DFT results

r2SCAN+rVV10 predicts that AlBN2 [Pmm2] has a volume of 10.8 Å³ per atom.
PET-OMat-S (machine-learned potential) predicts that WFePtNi [P4mm] has a volume of 13.7 Å³ per atom.
MACE-MPA-0+D3(BJ) (machine-learned potential) predicts that In2GaAlO6 [P-6m2] (uniaxially strained by +0.8% along [0001]) has a volume of 11.5 Å³ per atom.
As measured, AgI (F-43m) has a volume of 34.31 Å³/atom (diffraction). PET-OMat-S (machine-learned potential) gives AgI [F-43m] a volume of 36.4 Å³ per atom.
MACE-MPA-0 (machine-learned potential) predicts that W4GeSi7 [Pm] (under biaxial strain of -1.6% in the (001) plane) has a volume of 13.4 Å³ per atom.
Experimentally, Mg2Sn (Fm-3m) has a volume of 25.80 Å³/atom (diffraction). DFT (r2SCAN) gives antifluorite magnesium stannide [Fm-3m] a volume of 25.8 Å³ per atom.
SevenNet-l3i5 (machine-learned potential) predicts that Ce2RuAlO6 [P4/mmm] has a volume of 11.7 Å³ per atom.
PET-OMat-S (machine-learned potential) gives ZrSnH2 [Pmm2] (remark: doubtful: it relaxed to a cell whose proportions differ from the given one's by over 8%) a volume of 14.9 Å³ per atom.
DFT-PBEsol predicts that Mn2NiCdSb2 [R3m] has a volume of 20.0 Å³ per atom.
DFT-PBEsol gives In2Ga3P2As3 [Imm2] (-1.5% uniaxial strain along [001]) a volume of 23.6 Å³ per atom.
DFT-PBEsol predicts that Ni3Cu3Al2 [Pmm2] has a volume of 11.4 Å³ per atom.
DFT-PBEsol gives CdTiO2S [P4/mmm] a volume of 14.5 Å³ per atom.
MACE-MPA-0 (machine-learned potential) predicts that YInAlN3 [Imm2] has a volume of 12.2 Å³ per atom.
DFT (r2SCAN) predicts that CuBi [P63/mmc] has a volume of 21.3 Å³ per atom.
AM05 gives W5Mo3 [P2] (at 4 gigapascals) a volume of 15.4 Å³ per atom.
Measurements on unstrained Rb2PdC2 (P-3m1) find a volume of 26.30 Å³/atom (diffraction). DFT-PBE gives Rb2PdC2 [P-3m1] (-1.5% biaxial strain in the (0001) plane) a volume of 26.5 Å³ per atom.
DFT-PBE gives Mo4Cr2B [Fd-3m] a volume of 13.5 Å³ per atom.
MACE-MPA-0 (machine-learned potential) gives Pd2Ni2GeSi3 [Pm] a volume of 13.8 Å³ per atom.
When MgFe2O4 (P4122) is measured, the volume is 9.98 Å³/atom (diffraction). DFT-PBE predicts that MgFe2O4 [I41/amd] has a volume of 11.0 Å³ per atom.
PET-OMat-S (machine-learned potential) predicts that WCo7 [Pmm2] (under biaxial strain of +1% in the (100) plane) has a volume of 11.6 Å³ per atom.
In the lab, GeO2 (P3221) shows a volume of 13.54 Å³/atom (298 K, diffraction). PET-OMat-S (machine-learned potential) predicts that alpha-quartz germania [P3221] has a volume of 14.4 Å³ per atom.
GFN1-xTB (tight binding) predicts that SnSi5C6 [P3m1] (uniaxially strained by +1.5% along [0001]) has a volume of 11.7 Å³ per atom.
PET-OMat-S (machine-learned potential) predicts that Sn2GeTe3 [P-3m1] has a volume of 30.8 Å³ per atom.
When NiAs (Cmc21) is measured, the volume is 14.27 Å³/atom (diffraction). DFT-PBEsol gives NiAs (nickel arsenide) [Cmc21] a volume of 13.9 Å³ per atom.
MACE-MPA-0 (machine-learned potential) gives Ag2Cu2Cl3Br [Pmm2] a volume of 20.5 Å³ per atom.
DFT-PBE predicts that CrMn4Co10Ga5 [R-3m] has a volume of 11.7 Å³ per atom.
PBE+D3(BJ) predicts that NbMoS4 [P-6m2] (under biaxial strain of +1.5% in the (0001) plane) has a volume of 18.5 Å³ per atom.
DFT-PBE gives Sr2TiRuO6 [P4/mmm] (at 6 gigapascals) a volume of 11.9 Å³ per atom.
DFT-PBEsol predicts that D023 hafnium trialuminide (uniaxially strained by -1% along [001]) has a volume of 16.7 Å³ per atom.
When unstrained RbAu (Pm-3m) is measured, the volume is 34.64 Å³/atom (diffraction). MACE-MPA-0 (machine-learned potential) gives RbAu (rubidium auride) [Pm-3m] (under biaxial strain of -4.5% in the (001) plane) a volume of 34.4 Å³ per atom.
PET-OMat-S (machine-learned potential) predicts that HfTiGe2 [Pmmn] has a volume of 17.6 Å³ per atom.
DFT-PBE gives CuZnBiS4 [I-4] (at 0.5 gigapascals) a volume of 23.0 Å³ per atom.